Calculated properties

Formula	Space group	Case	Functional	Remark	Result	experimental value
rock-salt LiBr	-	-	GGA-PBEsol	-	theoretical band gap 4.99 eV	band gap 7.6 eV (NaCl structure)
ZrS₂	#166	-	LDA	without LO-TO splitting	highest optical phonon frequency at Γ 350 cm-1	ZrS2 (P-3m1): highest zone-centre phonon 335 cm⁻¹ (Raman at room temperature)
SrAl₂O₄	#5	-1.5% biaxial strain in the (010) plane	r²SCAN	-	strain energy per atom 2.945 meV per atom; mean biaxial stress (tension positive) -2.307 GPa	-
ZnCo₃Ge₂	#191	-	PBEsol+SOC	-	net spin moment 0.18 Bohr magnetons per atom	-
Co₂MnNiB₂	#42	-	MACE-MPA-0 (machine-learned potential)	-	volume per atom 8.9 A^3/atom	-
TiTaAlC	#164	-	BEEF-vdW	-	volume per atom 14.2 A^3/atom	-
In₄Ni₄BiSb₃	#215	-	PET-OMat-S (machine-learned potential)	-	volume per atom 21.0 A^3/atom	-
MoCo₃	#221	-	LDA	-	volume per atom 10.8 A^3/atom	MoCo3 (P63/mmc): volume 11.69 Å³/atom (diffraction)
4H-SnS₂	-	at 4.5 GPa	r²SCAN+D3(BJ)	-	theoretical direct gap Eg,dir 1.721 eV	SnS2 (CdI2 type (C6), P-3m1) at ambient pressure: smallest direct gap 2.88 eV (direct transition, optical absorption)
InGa₅P₆	#146	-	MS-PBEl	-	hole effective mass mh* harmonically averaged over directions 0.265 mₑ	-
SrBe₂PAs	#107	-	GGA-PBEsol	-	theoretical band gap 0.49 eV	-
LaAgMg5	P4/mmm	-	GGA-PBEsol	-	C33 61.15 GPa; C44 20.33 GPa; highest zone-center phonon frequency of the computed cell 230.6 cm-1; Voigt-Reuss-Hill Poisson ratio ν_VRH 0.321; polycrystalline P-wave velocity 4.233 km/s; transverse sound velocity vt of the polycrystalline aggregate 2.171 km/s	-
CdZnGeSe₄	#82	-2.4% uniaxial strain along [100]	PET-MAD-S 1.6+D3(BJ) (machine-learned potential)	-	volume per atom 25.0 A^3/atom	-
NiAl	P63/mmc	-	PET-OMat-S (machine-learned potential)	-	volume per atom 14.1 A^3/atom	NiAl (Pm-3m): volume 11.96 Å³/atom (diffraction)
Ti₄AgAl₃	#47	-	SOGGA	-	D(E) averaged from about 0.2 eV below to about 0.2 eV above EF 0.982 states/eV per atom	-
Mg₆LaZr	#123	-	GGA-PBEsol	-	enthalpy of formation 0.01 eV per atom	-
MgHfIrAl	#216	-	RPA@r²SCAN	-	enthalpy of formation -0.65 eV per atom	-
Ba2LaRuO6	R-3	+1% uniaxial strain along [11-20]	optB88-vdW	not the ground state	theoretical band gap 0.16 eV	-
Ba₄BiTaO₈	#65	-	GW (G0W0@r²SCAN)	-	theoretical band gap 2.92 eV	-
NaSr₂SbO	#123	-	GGA-PBEsol	-	lowest zone-centre optic mode frequency (negative when imaginary) 78.61 cm-1	-
L10 NiFe	#123	+1.5% biaxial strain in the (110) plane, other dimensions held	LAK	-	net spin moment 1.84 Bohr magnetons per atom	unstrained NiFe (alloy, Fm-3m): saturation moment per atom 1.64 μB (magnetic induction)
HfAlC₂	#123	-	r²SCAN-L	-	D(E) averaged from about 0.2 eV below to about 0.2 eV above EF 0.615 states/eV per atom; average electron speed at the Fermi level 4.294 10⁵ m/s	-
LaPdSn	P63/mmc	-	r²SCAN	without LO-TO splitting	highest optical phonon frequency at Γ 170 cm-1	-
Nb4S5Se3	Cm	-	r²SCAN+D3(BJ)	-	density ρ 5.147 g/cm^3; mean distance to the closest neighbouring atom 2.496 Å; a 25.60 Å; b lattice parameter 3.381 Å; cell length c 5.854 Å; cell angle beta (conventional cell) 101.8 degrees	-